Computed values

PbCo15(CO3)16 (#148) / r²SCAN+U / bulk modulus: 126 GPa
niobium beryllium germanide (Nb2BeGe) (#11) / r²SCAN / bulk modulus: 186 GPa
Ag40Au15Hg intermetallic (#1) / r²SCAN / bulk modulus: 113 GPa
ThFe4Co intermetallic (#187) / r²SCAN / bulk modulus: 137 GPa
Mo2SbS2 (#11) / r²SCAN / bulk modulus: 86 GPa
Sc7ZrB24O48 (#1) / r²SCAN / bulk modulus: 44 GPa
BaLa17Sc6O36 (P1) / r²SCAN / bulk modulus: 125 GPa
ScSbSe3 (Pnma) / r²SCAN+rVV10 / bulk modulus: 34 GPa
monoclinic Y2O3 / r²SCAN / bulk modulus: 154 GPa; vs expt.: bulk modulus = 159 GPa (powder, pressure-volume equation of state)
NbW5 intermetallic (#65) / r²SCAN / bulk modulus: 294 GPa
Hf7IrO16 (P1) / r²SCAN / bulk modulus: 96 GPa
Mn2CoB2 (Cmmm) / r²SCAN / bulk modulus: 219 GPa
yttrium aluminum vanadium oxide (Y8Al7VO24) (#2) / r²SCAN / bulk modulus: 210 GPa
calcium titanium tin oxide (CaTi2SnO6) (#38) / GGA-PBEsol / bulk modulus: 92 GPa
Ir3AsSe7 (#146) / r²SCAN+rVV10 / bulk modulus: 111 GPa
Zr5O2 (C2/c) / r²SCAN+rVV10 / bulk modulus: 154 GPa